First-principles data

Formula & Symmetry & Method & Remark & Result & measured \\
\hline
Ca2NbO4 & Pbam, No. 55 & hybrid DFT (HSE06) & - & maximum atomic magnetic moment μ_max 0.43 μ_B; volume magnetization μ_0M 0.00 T; energy of the lowest non-ferromagnetic order relative to the ferromagnetic state -24 meV per magnetic atom & - \\
GeMoO4 & C2/m & hybrid DFT (HSE06) & - & maximum atomic magnetic moment μ_max 0.54 μ_B; volume magnetization μ_0M 0.00 T & - \\
NiRh2 & Immm, No. 71 & DFT (r2SCAN) & - & maximum atomic magnetic moment μ_max 0.82 μ_B; volume magnetization μ_0M 0.51 T; magnitude of the spin polarisation P at the Fermi energy 21 %; energy of the lowest non-ferromagnetic order relative to the ferromagnetic state 6 meV per magnetic atom & - \\
Ag2CuFeO4 & P2/m, No. 10 & r2SCAN+U & - & maximum atomic magnetic moment μ_max 3.99 μ_B; volume magnetization μ_0M 0.00 T; energy of the lowest non-ferromagnetic order relative to the ferromagnetic state -13 meV per magnetic atom & - \\
UCoSn & P-62m & DFT (r2SCAN) & - & maximum atomic magnetic moment μ_max 2.22 μ_B; volume magnetization μ_0M 0.42 T; magnitude of the spin polarisation P at the Fermi energy 60 % & saturation moment per atom 0.4033 μB \\
Sc5Ga2Bi2 & Cmce & r2SCAN+rVV10 & the magnetic order is undecided & maximum atomic magnetic moment μ_max 0.19 μ_B; volume magnetization μ_0M 0.05 T; magnitude of the spin polarisation P at the Fermi energy 29 % & - \\
Ca2Co4Ge3P & P4mm, No. 99 & r2SCAN+rVV10 & the magnetic order is undecided & maximum atomic magnetic moment μ_max 0.54 μ_B; volume magnetization μ_0M 0.07 T; magnitude of the spin polarisation P at the Fermi energy 20 %; energy of the lowest non-ferromagnetic order relative to the ferromagnetic state 0.0 meV per magnetic atom & - \\
ErLuIn & P63/mmc & DFT (r2SCAN) & 4f moments left out; the magnetic order is undecided & maximum atomic magnetic moment μ_max 0.15 μ_B; volume magnetization μ_0M 0.06 T; magnitude of the spin polarisation P at the Fermi energy 40 %; energy of the lowest non-ferromagnetic order relative to the ferromagnetic state 1 meV per magnetic atom & - \\
Mg3Mn2O7 & Cmc21, No. 36 & r2SCAN+U & - & maximum atomic magnetic moment μ_max 2.60 μ_B; volume magnetization μ_0M 0.62 T; energy of the lowest non-ferromagnetic order relative to the ferromagnetic state 2 meV per magnetic atom & - \\
Fe6Ge6Sc & P6/mmm, No. 191 & DFT (r2SCAN) & - & maximum atomic magnetic moment μ_max 2.51 μ_B; volume magnetization μ_0M 0.00 T; magnitude of the spin polarisation P at the Fermi energy 0.00 %; energy of the lowest non-ferromagnetic order relative to the ferromagnetic state -24 meV per magnetic atom & ordered moment 1.52 μB (for Fe, 2 K, powder neutron diffraction) \\
FeGe2Mg3O8 & Pmc21, No. 26 & r2SCAN+U & - & maximum atomic magnetic moment μ_max 3.47 μ_B; volume magnetization μ_0M 0.00 T; energy of the lowest non-ferromagnetic order relative to the ferromagnetic state -1 meV per magnetic atom & - \\
Tl2V3O8 & P4bm & r2SCAN+U & the magnetic order is undecided & maximum atomic magnetic moment μ_max 0.66 μ_B; volume magnetization μ_0M 0.05 T; energy of the lowest non-ferromagnetic order relative to the ferromagnetic state 0.0 meV per magnetic atom & - \\